[WC] IrRu (space group Pm-3m, No. 221): DOS near E_F (about ±0.2 eV) = 1.927 states/eV per atom, ⟨v_F⟩ = 3.126 10⁵ m/s, spin polarization near the Fermi level = 9.05 %, largest single-site spin moment (m_max) = 0.504 μ_B
[PBE+D3(BJ)] ReMoW2S8 (space group Pmm2, No. 25): DOS near E_F (about ±0.4 eV) = 0.231 states/eV per atom, G_VRH = 43.82 GPa, Young's modulus E in the Hill approximation = 105.2 GPa
[DFT (PBEsol)] Al2CdSe2Te2 (space group C2, No. 5): heat of formation = -0.58 eV atom⁻¹
[PBE+D3(BJ)] ZrCl4 (space group P2/c), at 6 GPa (remark: doubtful): hole effective mass (harmonic mean over directions) = 1.158 m_0
[DFT (PBEsol)] LuPt4P2 (space group P42/mnm): cell volume per atom = 15.8 Å^3/atom
[DFT (PBEsol)] ordered Ga0.25Sc0.75N (space group Pmmm, No. 47): crystal density = 5.003 g/cc, avg. NN distance r_NN = 2.190 Å, unit-cell edge length a = 3.128 Å, b = 4.458 Å, c-axis length = 6.202 Å, mean Ga-site bond distance (CN = 6) = 2.192 Å
[PBE+U] SrMgCoF6 (space group P-31c): unit-cell edge length a = 5.360 Å, c-axis length = 10.46 Å
[DFT (r2SCAN)] zinc-blende ZnS (space group F-43m, No. 216) (remark: without LO-TO splitting): highest optical phonon frequency at Γ = 272 cm^-1; vs observed: highest zone-centre phonon 278 cm⁻¹ (at 16 K, by Raman scattering)
[DFT (PBEsol)] tungsten ditelluride, 2D sheet: E_vac − E_CBM = 3.55 eV
[DFT (PBEsol)] FeBiSc2O6 (space group R3, No. 146), +1.5% (11-20) biaxial strain: magnetic moment per atom = 0.50 μB per atom
[PET-OMat-S+D3(BJ) (machine-learned potential)] WS2 (space group P63/mmc), +3.6% biaxial strain in the (0001) plane: cell volume per atom = 18.6 Å^3/atom; vs observed: unstrained WS2 (P63/mmc): volume 17.68 Å³/atom (diffraction)
[DFT (PBE)] Fe12DyC6 (space group R-3m, No. 166): cell volume per atom = 9.4 Å^3/atom
[HSE03] ordered In0.5Ga0.5P0.5As0.5 (space group P3m1, No. 156), -0.8% (0001) biaxial strain: calculated bandgap = 0.53 eV
[revPBE] Co2PtPdO4 (space group C2/m, No. 12), uniaxially strained by +3% along [001]: DOS near E_F (about ±0.2 eV) = 0.191 states/eV per atom
[DFT (PBE)] Ti4CN3 (space group P4/mmm, No. 123), uniaxially strained by +2% along [001]: cell volume per atom = 9.9 Å^3/atom
[DFT (PBEsol)] Cu4InGa3O8 (space group P-3m1) (remark: doubtful): hole effective mass (harmonic mean over directions) = 3.166 m_0
[WC] HfTi3Nb2N6 (space group P3m1), at 2 GPa: calculated bandgap = 0.00 eV
[GFN1-xTB (tight binding)] 6H-silicon carbide, initial space group P63mc, form 1: relative energy vs. the R3m polymorph = 2.02 meV/atom
[RPBE+D3+SOC] Al2GaSb3 (space group P-3m1, No. 164): DOS near E_F (about ±0.4 eV) = 0.520 states/eV per atom
[DFT (PBE)] ordered HfSn0.5Si0.5O4 (space group I-4m2, No. 119): unit-cell edge length a = 6.747 Å, c-axis length = 6.417 Å, crystal density = 7.183 g/cc, avg. NN distance r_NN = 1.852 Å, smallest first-neighbour distance of hafnium = 2.067 Å, distance from Hf to its farthest first-shell neighbor = 2.225 Å
[DFT (r2SCAN)] Nb5CN4 (space group R-3m), at 20 GPa: DOS near E_F (about ±0.2 eV) = 0.386 states/eV per atom
[PET-MAD-S 1.6 (machine-learned potential)] LiInTe2 (space group P3m1): softest optical mode frequency at q = 0 (negative if unstable) = 33.35 cm^-1
[DFT (PBE)] zinc-blende aluminum phosphide (remark: without LO-TO splitting): highest optical phonon frequency at Γ = 428 cm^-1; vs observed: zone-centre TO phonon 439 cm⁻¹ (sphalerite, 298 K)
[DFT (PBE)] ordered Pd2Ge0.5Si0.5 (space group P-6m2, No. 187), at 4.5 gigapascals: cell volume per atom = 14.5 Å^3/atom
[DFT (PBEsol)] AgAl (space group P-3m1): crystal density = 6.847 g/cc, avg. NN distance r_NN = 2.739 Å, unit-cell edge length a = 2.906 Å, c-axis length = 8.941 Å, mean Ag-site bond distance (CN = 12) = 2.864 Å
[DFT (PBEsol)] HfCaSc2O6 (space group R-3, No. 148), at 3 gigapascals: calculated bandgap = 4.42 eV
[DFT (r2SCAN)] NiRb2P2O7 (space group Cm, No. 8): largest single-site spin moment (m_max) = 1.760 μ_B
[DFT (PBE)] Fe2CuSr3O6 (space group P4/mmm, No. 123), uniaxially strained by +1.5% along [100]: c-axis length = 10.60 Å, crystal density = 5.332 g/cc, avg. NN distance r_NN = 2.130 Å, smallest first-neighbour distance of copper = 1.960 Å, distance from Cu to its farthest first-shell neighbor = 2.001 Å, average Poisson strain = -0.420 %
[DFT (PBEsol)] titanium monosilicide (space group Cmmm, No. 65): softest optical mode frequency at q = 0 (negative if unstable) = 143.5 cm^-1
[DFT (LDA)] ordered Co2Hf0.5Zr0.5Si2 (space group P4/mmm, No. 123), uniaxially strained by +2.4% along [110]: DOS near E_F (about ±0.2 eV) = 0.613 states/eV per atom
[DFT (PBE)] C15 Cr2Nb (space group Fd-3m, No. 227), +2% (111) biaxial strain: DOS near E_F (about ±0.2 eV) = 1.096 states/eV per atom, strain energy = 9.563 meV/atom, average in-plane normal stress (+ tensile, − compressive) = 5.760 GPa
[PBE+U] Ni2SrSi2O8 (space group P-3m1, No. 164): magnetic moment per atom = 0.00 μB per atom